DFT results

Compound, Symmetry, observed, Method, Atomic volume [A^3/atom]
cubic In2LuLiF6, No. 225, -, r2SCAN, 15.1
trigonal ordered Cs1.5Li0.5CuBr4, No. 164, -, r²SCAN+rVV10, 32.9
trigonal ordered Rb1.5K0.5MgCl4, No. 164, -, r²SCAN+rVV10, 31.8
tetragonal AgPtRh, No. 129, -, r2SCAN, 15.3
RbMn3Sb5, P6/mmm, -, r²SCAN+rVV10, 26.1
monoclinic FeCuAsO6, No. 15, -, r²SCAN+U, 9.8
cubic InPdNi4, No. 216, -, r2SCAN, 12.7
orthorhombic manganese selenite, No. 62, volume 12.33 Å³/atom (diffraction), r²SCAN+U, 12.4
monoclinic In3Cu2La3, No. 12, -, r2SCAN, 25.9
RbErMgCl6, P-31c, -, r²SCAN+rVV10, 30.1
cubic PdRh7, No. 225, -, r2SCAN, 13.9
orthorhombic Ga2Pd5Fe, No. 55, -, r2SCAN, 14.4
orthorhombic InSrTlF6, No. 74, -, r2SCAN, 18.0
hexagonal AlPtMg, No. 189, -, r2SCAN, 16.8
rhombohedral PaRbTe2, No. 166, -, r²SCAN+rVV10, 37.1
trigonal V3K6Cl14, No. 143, -, r²SCAN+U+rVV10, 27.6
trigonal Pd2MgLaP2, No. 164, -, r2SCAN, 18.4
orthorhombic Cu5Ni5Sr2, No. 47, -, r2SCAN, 14.7
monoclinic ScAgS2, No. 12, -, r2SCAN, 21.1
monoclinic NpPb2Cl8, No. 12, -, r²SCAN+rVV10, 29.4
orthorhombic ThInLiTe3, No. 63, -, r²SCAN+rVV10, 32.7
orthorhombic Zn2Pt3Mg3, No. 71, -, r2SCAN, 15.2
tetragonal Ga4LiI5, No. 79, -, r²SCAN+rVV10, 33.0
monoclinic OsK4O5, No. 5, -, r2SCAN, 18.2